First-principles data

PBEsol gives a sheet of NiO2 (+1.5% biaxial strain in its plane) a mean NN distance of 1.872 Å, a distance between the outermost atomic planes of 1.833 Å, a shortest bond length from Ni to its first coordination sphere of 1.872 Å and a maximum distance from Ni to its first-shell neighbors of 1.872 Å.
WC gives In2GaSb3 in P3m1 a mean atomic volume of 32.4 Å^3/atom.
PBEsol predicts that trigonal PtSi5C5Sn in #156 has a lattice constant a of 3.164 Å, a cell parameter along the c axis of 17.03 Å, a ρ_calc of 5.786 g cm⁻³, a mean NN distance of 1.932 Å, a shortest bond length from C to its first coordination sphere of 1.840 Å and a maximum distance from C to its first-shell neighbors of 2.169 Å.
HSE06@PBE gives Si3GeO8 in R-3 (+3% biaxial strain in the (0001) plane, other dimensions held) a theoretical direct band gap of 3.536 eV.
MACE-MPA-0 (machine-learned potential) gives tetragonal Co4GdB4 in #137 (-1.2% uniaxial strain along [110]) a mean atomic volume of 9.7 Å^3/atom.
PBE+U predicts that rhombohedral Mn3Cs2SiF12 in #166 has a lattice constant a of 7.589 Å and a cell parameter along the c axis of 18.50 Å.
PBEsol predicts that trigonal AlCu2ScO4 in #164 (remark: doubtful) has a reciprocal of the direction-averaged inverse hole effective mass of 1.248 m0.
PBEsol gives tetragonal Al3AsSb2 in #119 a single-crystal elastic constant C13 of 44.40 GPa, a single-crystal elastic constant C33 of 86.29 GPa, a single-crystal elastic constant C44 of 39.69 GPa, a ν_H of 0.274, a Vickers hardness (empirical model) of 4.733 GPa and a v_L (polycrystal) of 4.966 km/s.
HSE06@PBE predicts that wurtzite GaN in P63mc (-1% uniaxial strain along [0001]) has a theoretical direct band gap of 3.253 eV. In experiments on unstrained GaN (P63mc), the band gap is 3.4 eV (bulk).
vdW-DF-C09 gives Sn4CdS5 in I-4m2 (remark: doubtful: it relaxed to a cell whose proportions differ from the given one's by over 8%) an E_form of -0.42 eV atom⁻¹.
PET-OMat-S (machine-learned potential) predicts that monoclinic Sr4ICl7 in #6 has a mean atomic volume of 28.2 Å^3/atom.
RPBE gives orthorhombic AlGaInSb3 in #44 (remark: doubtful: it includes the strain energy of another functional's geometry) an E_form of -0.15 eV atom⁻¹.
r2SCAN gives monoclinic lanthanum scandate in #12 (-0.5% biaxial strain in the (100) plane) a mean atomic volume of 16.2 Å^3/atom. Experimentally, unstrained LaScO3 (Pnma) has a volume of 13.31 Å³/atom (diffraction).
MACE-MPA-0 (machine-learned potential) predicts that monoclinic SnMnNa2Te4 in #8 has an E_form of -0.50 eV atom⁻¹.
MACE-MPA-0 (machine-learned potential) gives wurtzite magnesium telluride (at 2 GPa) a mean atomic volume of 32.8 Å^3/atom. Experimentally, MgTe (P63mc) at ambient pressure has a volume of 33.00 Å³/atom (diffraction).
PET-OMat-S (machine-learned potential) predicts that monoclinic NbTaO5 in #12 (+2% uniaxial strain along [010], other dimensions held) has an E(ε) − E(0) of 10.88 meV atom⁻¹ and a uniaxial stress (tension positive) of 11.88 GPa.
PBE gives tetragonal Ni7Co2Fe3 in #115 a DOS near E_F (about ±0.4 eV) of 0.768 states/eV per atom, a spin polarization near E_F of -50.15 % and a max. atomic spin moment m_s of 2.794 μ_B.
PBE gives tetragonal CoNb4Si in #124 a mean atomic volume of 16.0 Å^3/atom.
PBEsol predicts that FeNiB2 in Amm2 has a maximum distance from Ni to its first-shell neighbors of 2.133 Å.
PBE gives CdCu5 in P6/mmm a DOS near E_F (about ±0.2 eV) of 0.350 states/eV per atom.
LDA (VWN) gives trigonal SnSi2Ge3 in #156 (at 1 GPa) a DOS near E_F (about ±0.2 eV) of 0.062 states/eV per atom.
optB88-vdW gives monoclinic WNbS3Se in #12 (+1.5% biaxial strain in the (100) plane, other dimensions held) (remark: doubtful) a DOS near E_F (about ±0.4 eV) of 0.461 states/eV per atom.
PBEsol gives BaSnZr2O6 in Amm2 an electron band mass of 0.66 m0.
LDA predicts that trigonal PbGe2C in #156 (at 4 GPa) has a theoretical band gap E_g of 0.00 eV.
PBE gives cubic CoAgK2F6 in #225 a magnetic moment of 0.35 μB/atom.
SevenNet-0 (machine-learned potential) gives monoclinic AlGaIn2P4 in #8 a mean atomic volume of 23.6 Å^3/atom.
MACE-MPA-0 (machine-learned potential) gives rhombohedral GaY4N5 in #166 a mean atomic volume of 13.7 Å^3/atom.
MACE-MPA-0 (machine-learned potential) gives CaPbSe2 in R-3m (remark: without LO-TO splitting) a highest phonon wavenumber at q = 0 (without LO–TO splitting) of 183 cm^-1.
HSE06@PBE predicts that a freestanding sheet of GeBiSbTe4 (+0.5% biaxial strain in its plane) has a theoretical band gap E_g of 0.64 eV.
PBEsol gives fluorite-type LaH2 in Fm-3m (+1.5% uniaxial strain along [001]) a DOS near E_F (about ±0.2 eV) of 0.320 states/eV per atom, a mean Fermi velocity ⟨v_F⟩ of 5.051 10⁵ m/s, an E(ε) − E(0) of 0.558 meV atom⁻¹ and a uniaxial stress (tension positive) of 0.815 GPa.
rigid-ion Morse (force field) predicts that tetragonal Zr2CaSrO6 in #123 has a mean atomic volume of 14.2 Å^3/atom.
PET-OMat-S (machine-learned potential) gives trigonal CuPtCo in #156 a Hill-averaged shear modulus G_H of 80.04 GPa, a VRH Young's modulus of 210.0 GPa, a single-crystal elastic constant C11 of 336.3 GPa, a single-crystal elastic constant C12 of 132.5 GPa, a single-crystal elastic constant C13 of 109.5 GPa and a single-crystal elastic constant C33 of 303.0 GPa.